Computed values

Q: What does r²SCAN give for the (100) facet of orthorhombic LiC (No. 71) (5.4 Å film)?
A: The ionization energy is 6.20 eV.

Q: What does MACE-MPA-0 (machine-learned potential) give for orthorhombic Ti4CoAl7 (No. 47) (remark: not the ground state)?
A: The E_f is -0.41 eV atom⁻¹.

Q: What does mBJ give for CsRbPtI6 (F-43m) (remark: doubtful)?
A: The hole conductivity effective mass (directional harmonic mean) is 0.909 m_e.

Task: estimate the GGA-PBEsol result for a neutral S-site vacancy (next to 1 Hg and 3 Zn) in monoclinic Hg2Zn3S2Te3 (No. 8) (30-atom cell).
Answer: mean radial displacement of the defect's first coordination shell (positive outward) 0.225 Å and maximum host-atom displacement 1.416 Å

Task: estimate the SevenNet-l3i5 (machine-learned potential) result for rock-salt SrO.
Answer: V/N 17.6 Å³ per atom
As measured, SrO (Fm-3m) has a volume of 17.01 Å³/atom (diffraction).

Q: What does GGA-PBEsol give for Sn substituting for Ta (site 1 of 2) in LiAgTa2O6 (R3) (1 in 8)?
A: The largest local magnetic moment (spin contribution) is 0.154 μ_B.

Task: estimate the HSE result for the (001) facet of monoclinic LuGaO3 (No. 12) (17.9 Å film).
Answer: calculated lowest direct bandgap 3.268 eV

Q: What does HSE06@PBE give for a two-dimensional (2D) nanosheet of rhombohedral BiSbS3 (No. 160) (3 layers)?
A: The calculated Eg is 0.96 eV.

Q: What does GGA-PBE give for the (001) surface of ReTe2 (Pa-3) (13.1 Å film)?
A: The E_vac − EF is 4.04 eV.

Q: What does WC give for the (110) facet of Heusler TiFe2Sn (4.2 Å film) (remark: doubtful: it includes the strain energy of another functional's geometry)?
A: The surface energy per unit area is 2.08 J m-2.

Q: What does GGA-PBE give for SrCa3As2H2 (Fmmm)?
A: The E_f is -0.88 eV atom⁻¹.

Q: What does GGA-PBEsol give for the (010) facet of orthorhombic TeO2 (No. 19) (4.9 Å film)?
A: The conduction band minimum below the vacuum level is 2.65 eV.